DFT results

With r2SCAN+D3(BJ), we obtain for CuH$_4$WNS$_4$ in I$\bar{4}$ (remark: doubtful) a hole effective mass (harmonic mean over directions) of 2.965 m₀.

Calculations on zinc blende CuO (ε_[110] = -1.2%, uniaxial) with DFT-PBEsol (remark: without LO-TO splitting) yield an ω$_{max}$(Γ) of 328 1/cm. Measurements on unstrained CuO (monoclinic (tenorite), C2/c) find a highest zone-centre phonon of 625 cm⁻¹ (powder, 300 K, Raman spectroscopy).

With HISS, we obtain for Zn$_2$WTi$_3$ in P4/mmm (lattice parameters set to Ti$_3$WAl$_2$ values) a calculated bandgap of 0.0 eV.

Calculations on BiNaK$_2$ in P6$_3$/mmc ((0001) plane strained biaxially by -2%) with DFT-r2SCAN yield a cell volume per atom of 38 A^3/atom.

With DFT (LDA), we obtain for ordered Mg$_2$Ta$_{0.5}$Nb$_{0.5}$N$_3$ in C2 a calculated bandgap of 1.4 eV.

Calculations on alpha-GaAgO$_2$ with M06 yield a calculated bandgap of 2.8 eV. Experiment gives it a band gap of 2.38 eV (α, delafossite).

Calculations on AuCuC$_8$N$_6$ in Cm with HSE06+D3 yield a cell volume per atom of 15 A^3/atom.

With r2SCAN+D3(BJ), we obtain for C$_2$BiSbO$_6$ in R3m (remark: doubtful) a hole effective mass (harmonic mean over directions) of 0.598 m₀.

Calculations on TiMo2 in Cmmm with DFT-r2SCAN yield an intrinsic resistivity at 300 K of 19 μΩ-cm.

Calculations on ordered Ca$_4$Sn$_{0.5}$Ge$_{0.5}$P in I4/mmm (at a pressure of 3 GPa) with DFT-PBEsol yield a cell volume per atom of 27 A^3/atom.

Calculations on Sn$_2$Ni$_2$CuAg$_3$ in Amm2 with rev-vdW-DF2 yield a calculated bandgap of 0.0 eV.

With SG4, we obtain for Mg$_2$SrSe$_3$ in Immm (lattice parameters set to CaMg$_2$Se$_3$ values) (remark: without LO-TO splitting) an ω$_{max}$(Γ) of 267 1/cm.

With DFT-PBEsol, we obtain for TiHgCu$_2$SSe$_3$ in Cm (shear strain of +3% between the [001] and [010] directions) (remark: without LO-TO splitting) an ω$_{max}$(Γ) of 393 1/cm.

Calculations on HfTi2Zn in P4/mmm with DFT-r2SCAN yield a D(E) averaged from about 0.2 eV below to about 0.2 eV above E$_F$ of 0.984 states/eV per atom, a direction-averaged Drude plasma frequency of 3.216 eV, an in-plane Drude plasma frequency of 3.212 eV, a Drude plasma energy ħω_p along the c axis of 3.226 eV, a product of resistivity and electron mean free path, averaged over directions of 14.70 10⁻¹⁶ Ω m² and a ρ$_{0λ}$ within the basal plane of 14.54 10⁻¹⁶ Ω m².

With PET-MAD-S 1.6 (machine-learned potential), we obtain for Al$_2$InN$_3$ in Imm2 ((010) plane strained biaxially by +0.5%) a cell volume per atom of 12 A^3/atom.

With DFT-PBEsol, we obtain for B$_5$P$_2$As$_2$Sb in R3m a calculated bandgap of 0.3 eV.

Calculations on wurtzite ZnO in P6$_3$mc (shear strain of +2.25% between the [0001] and [1$\bar{1}$00] directions) with Tersoff (force field) yield a strain energy per atom of 0.800 meV/atom and a shear stress τ of 0.933 GPa.

With DFT-r2SCAN, we obtain for Ag$_3$SbS$_2$Te$_2$ in C2 a formation energy per atom of -0.1 eV atom⁻¹.

Calculations on Be2Sn2P3As in C2 with TPSSh yield a calculated E$_g$ (direct) of 1.516 eV.

Calculations on Zn$_4$ScCa in F$\bar{4}$3m with DFT-PBEsol (remark: without LO-TO splitting) yield an ω$_{max}$(Γ) of 231 1/cm.

With PET-OMat-S (machine-learned potential), we obtain for ZrAlSb2 in Amm2 a formation energy per atom of -0.4 eV atom⁻¹.

With PET-OMAD-S (machine-learned potential), we obtain for MnP-type WP in Pnma ((001) plane strained biaxially by +1.5%) a lowest optical-branch frequency at the BZ center (negative for an imaginary mode) of 129.4 1/cm.

With DFT-PBEsol, we obtain for InZn$_3$AgS$_5$ in P1 (at a pressure of 3 GPa) a calculated bandgap of 1.3 eV.

With DFT-PBEsol, we obtain for Sc$_2$Ca$_3$O$_6$ in I4/mmm a cell volume per atom of 13 A^3/atom.

Calculations on ordered Cs$_{0.75}$Rb$_{1.25}$S in Pm with SCAN (remark: doubtful: it includes the strain energy of another functional's geometry) yield a formation energy per atom of -1.2 eV atom⁻¹.

With DFT-r2SCAN, we obtain for WHfGe₂Si₂ in P4mm, No. 99 a formation energy per atom of -0.2 eV atom⁻¹.

Calculations on Bi$_3$Hf$_2$Cu in P$\bar{4}$m2 with WC (remark: doubtful: it includes the strain energy of another functional's geometry) yield a formation energy per atom of -0.1 eV atom⁻¹.

With HSE03, we obtain for Na$_6$K$_3$As$_2$P in Immm ((010) plane strained biaxially by +3%) a lowest optical-branch frequency at the BZ center (negative for an imaginary mode) of 31.98 1/cm.

With HSE06+BSE, we obtain for FrK3Cl4 in Cmmm a binding energy E$_b$ of the lowest-energy direct exciton of 0.995 eV, a photon energy of the first optically allowed exciton resonance of 4.925 eV and a n(589 nm) with excitonic effects of 1.710.

With DSH, we obtain for ordered LiSn$_{0.5}$Ge$_{0.5}$SeS in Fmm2 a calculated bandgap of 2.5 eV.

Calculations on GaKO$_2$ in P6$_3$/mmc with RPA@r2SCAN yield a formation energy per atom of -2.0 eV atom⁻¹.

Calculations on AuPd$_4$ in C2/m with EAM (force field) yield a bulk modulus of 185 GPa.